First-principles data

Within vdW-DF-C09, RbHgScF6 (P312) (-1.2% uniaxial strain along [11-20]) is found to have a volume of 18.6 Å³ per atom.
Be2Sn2P3As (C2) was studied in PET-MAD-S 1.6 (machine-learned potential), where its volume equals 20.5 Å³ per atom.
Within HSE06, GdIr2Ga2 (I4/mmm) (uniaxial strain ε = +2% along [001]) is found to have a volume of 18.1 Å³ per atom.
Within r2SCAN, ordered Mg0.5Cd0.5Pt (I4/mmm) is found to have a volume of 16.3 Å³ per atom.
Within HSEsol, Y2Ag4GaSi3 (Amm2) is found to have a volume of 18.2 Å³ per atom.
Within LDA, LaTlO3 (P63/mmc) is found to have a volume of 16.1 Å³ per atom.
ordered Na0.5Rb0.5Te0.5Se0.5 (P3m1) was studied in PET-OMAD-S (machine-learned potential), where its volume equals 35.9 Å³ per atom.
Experiment gives ZrB2 (P6/mmm) a volume of 10.18 Å³/atom (diffraction). AlB2-type ZrB2 was studied in PBEsol, where its volume equals 10.1 Å³ per atom.
Within vdW-DF-cx, LaPdSi (P-6m2) (uniaxial strain ε = +2.4% along [1-100]) (remark: doubtful: it relaxed to a cell whose proportions differ from the given one's by over 8%) is found to have a volume of 21.8 Å³ per atom.
Mg3Pt2PdGa3 (P-62m) was studied in AM05, where its volume equals 16.6 Å³ per atom.
CdGa4P4Se (R3m) was studied in r2SCAN, where its volume equals 21.6 Å³ per atom.
Mg2SSe (R-3m) was studied in BEEF-vdW, where its volume equals 19.5 Å³ per atom.
In the lab, NaBF4 (Cmcm) shows a volume of 12.11 Å³/atom (diffraction). ferruccite (NaBF4) was studied in HSE06, where its volume equals 12.3 Å³ per atom.
Within CHGNet 0.3.0 (machine-learned potential), Ba2SrLa3Ca6 (I4mm) (-1.5% biaxial strain in the (110) plane) is found to have a volume of 44.8 Å³ per atom.
CaCdBi (I4/mmm) was studied in PET-OMAD-S (machine-learned potential), where its volume equals 27.4 Å³ per atom.
MgSeO4 (Pmn21) was studied in r2SCAN, where its volume equals 11.7 Å³ per atom.